Simulation summary

Crystal  Symmetry  System  Theory  Remark  Result  measured
Mn2Ga5  -  (100) film, about 9 Å thick  GGA-PBEsol  -  work function 4.23 eV  -
GaAl5Sb6  R3  neutral Sb-on-Ga antisite, 48-atom cell  HSE  -  theoretical maximum gap around the Fermi energy 0.688 eV; theoretical energy separation between the highest filled and lowest empty states 0.688 eV  -
TiMoSn  I4/mmm  (110) surface, 6.7 Å film  r²SCAN  -  average nearest-neighbor distance ⟨dNN⟩ 2.713 Å; separation of the film's two opposite outermost atomic planes 4.784 Å; minimum nearest-neighbour distance 2.569 Å  -
ScZrCu4Ga2  P-6m2  (11-20) slab, 8.3 Å thick layer  GGA-PBEsol  -  E_surf 1.86 J/m2  -
BeCd4Te5  Cm  Sb_Te (next to 1 Be), on 1 of 15 sublattice sites  r2SCAN+SOC  doubtful: it includes the strain energy of another functional's geometry  ΔE_sub 1.61 eV  -
Cd5HgSe4Te2  Cm  Se_Te^0 (next to 4 Cd), 36-atom simulation cell, with respect to the elemental phases  PET-OMAD-S (machine-learned potential)  -  formation energy -0.43 eV  -
Cs2TiP2  Ibam  Nb_Ti, on 1 of 6 sublattice sites  r²SCAN  -  M_tot per cell 1 Bohr magnetons; maximum site-projected spin moment 0.290 Bohr magnetons  -
Pt2Si3  P63/mmc  Ga_Si (6-fold site), on 1 of 24 sublattice sites  r²SCAN  -  cell length a 3.910 Å; length of lattice vector c 12.04 Å; avg. dopant–NN distance (6 neighbors) 2.680 Å; change in average atomic volume 0.297 %  -
BeHgS2  I-42d  Ag substituting for Be, 1 in 8  GGA-PBEsol  -  ΔE_sub 2.98 eV  -
PbFCl-type NdSeF  -  (100) slab, 6.0 Å thick layer  PET-OMat-S (machine-learned potential)  -  E_surf 0.71 J/m2  -
BaCaAuO2Cl  P2/m  -  r2SCAN+D3(BJ)  -  volume 22.0 Å^3/atom  -
Hf2Zr3C5  C2/m  -  r²SCAN  -  D(E) averaged from about 0.2 eV below to about 0.2 eV above EF 0.129 states/eV per atom  -
tetratantalum hafnium pentacarbide  I4/m  F_C (next to 2 Hf and 4 Ta), on 1 of 15 sublattice sites  PET-MAD-S 1.6 (machine-learned potential)  -  ΔE_sub -1.89 eV  -
Ge2PtSe2Te2  -  Ga substituting for Ge in a sheet, 1 in 10  N12-SX  doubtful  M_tot per cell 1 Bohr magnetons  -
LaNi2GeSb  P4/nmm  (110) surface, 8.6 Å film  r²SCAN  -  E_surf 1.18 J/m2  -
Rb2AsOF5  I4mm  (100) surface, 5.9 Å film  N12  doubtful: it includes the strain energy of another functional's geometry  E_surf 0.10 J/m2  -
Sc2Rh4TlAl  P4/mmm  -  PBEsol+DMFT  -  largest screened d-shell local moment in the paramagnetic phase 0.028 Bohr magnetons; largest instantaneous d-shell magnetic moment 1.164 Bohr magnetons; ratio of the quasiparticle effective mass to the band mass 1.061  -
Ga2AlAs2Sb  Imm2  -  GGA-PBEsol  -  theoretical E_gap 0.35 eV  -
L12 Fe3Ge  -  -  optB86b-vdW  -  D(E) averaged from about 0.4 eV below to about 0.4 eV above EF 0.941 states/eV per atom; spin polarisation of the electronic states near the Fermi level -55.65 %; maximum site-projected spin moment 2.104 Bohr magnetons  ordered moment 2.2 μB (for Fe, magnetization and Mossbauer spectroscopy)
alpha-magnesium sesquicarbide  -  (001) slab, 3.7 Å thick layer  HISS  -  theoretical direct band gap 2.480 eV  -
SrTe2  I4/mcm  neutral Te vacancy, 48-atom cell  r²SCAN  -  displacement d_max of the most displaced host atom 0.564 Å  -
Zr2TiGeO8  Cmmm  -  r2SCAN+D3(BJ)  -  volume 11.3 Å^3/atom  -
CrMoB  P4/nbm  -  HSE  -  D(E) averaged from about 0.4 eV below to about 0.4 eV above EF 0.514 states/eV per atom  -
BC8 silicon  -  (110) slab, 4.7 Å thick hydrogen-passivated film  GGA-PBEsol  -  VBM depth below vacuum 5.00 eV  -
ZrTi2GeO8  Cmm2  (010) slab, 9.9 Å thick layer  HSE  -  theoretical direct band gap 2.694 eV  -
Ga3Al2As3Sb2  Cm  Si_As (next to 1 Al and 3 Ga), on 1 of 9 sublattice sites  HSE  -  theoretical maximum gap around the Fermi energy 1.329 eV; theoretical energy separation between the highest filled and lowest empty states 0.000 eV  -
Hf3S5Te  P3m1  -  r2SCAN+D3(BJ)  doubtful  D(E) averaged from about 0.4 eV below to about 0.4 eV above EF 0.177 states/eV per atom  -
YSc4AlN6  Pmm2  V_Y^0, 48-atom simulation cell, with respect to the elemental phases  DFT-LDA  doubtful: it includes the strain energy of another functional's geometry  formation energy 9.03 eV  -
LiBi3O4At2  C2  N substituting for O, 1 in 12  GGA-PBEsol  doubtful: the cell isn't fully relaxed  ΔE_sub 4.14 eV  -
Sc3Te4  Pbam  V_Sc^0 (site 2 of 2), 28 atoms/cell  GGA-PBEsol  -  D(E) averaged from about 0.4 eV below to about 0.4 eV above EF 0.211 states/eV per atom  -
barium hexafluorosilicate  R-3m  (11-20) slab, 14.4 Å thick layer  r2SCAN+SOC  -  VBM depth below vacuum 9.19 eV  -
Ta2Sn3Se10  P-1  Se_Sn^0 (site 2 of 2), 30-atom simulation cell, with respect to the elemental phases  r2SCAN+D3(BJ)  -  formation energy 1.96 eV  -